HSE06 predicts that BaMg4GeSi2 (P4/mmm) has a computed energy gap of 0.00 eV.

HSE06 predicts that Ge3 Pb1 S2 Te2 (R-3m, rhombohedral) has a computed energy gap of 0.70 eV.

HSE06 predicts that alpha-Fe2O3 (+1.12% [11-20]/[0001] shear strain) has a computed energy gap of 2.23 eV. In experiments on unstrained Fe2O3 (R-3c), the band gap is 2.1 eV (300 K).

r2SCAN predicts that Ge4 Pd4 Pt3 (P3m1, trigonal) has a computed energy gap of 0.00 eV.

HSEsol gives Ag1 Al1 S2 (R3m, rhombohedral) a computed energy gap of 2.62 eV. Experimentally, Ag1 Al1 S2 (chalcopyrite, I-42d) has a band gap of 3.13 eV.

HSE06 predicts that Hg1 Pb2 S1 Se1 Te1 (Cm, monoclinic) has a computed energy gap of 0.62 eV.

WC predicts that Al2 Ca1 (R-3m, rhombohedral) (lattice parameters set to CaSn2 values) has a computed energy gap of 0.00 eV.

revTPSS predicts that Y3ScO6 (R-3) (+3% uniaxial strain along [0001]) has a computed energy gap of 4.49 eV.

r2SCAN gives Nb1 O6 Sr2 V1 (C2/m, monoclinic) (FM ordering) a computed energy gap of 0.00 eV.

HSE06 gives Ba2 Ca4 O8 Ti1 (I4/mmm, tetragonal) (lattice parameters set to Ba2Sr4TiO8 values) a computed energy gap of 4.00 eV.

optB88-vdW gives rhombohedral LaNiO3 a computed energy gap of 0.00 eV. When LaNiO3 (R-3c) is measured, the band gap is 0 eV (a metal, no gap).

HSE06@PBE predicts that K2CdH4 (I4/mmm) has a computed energy gap of 2.01 eV.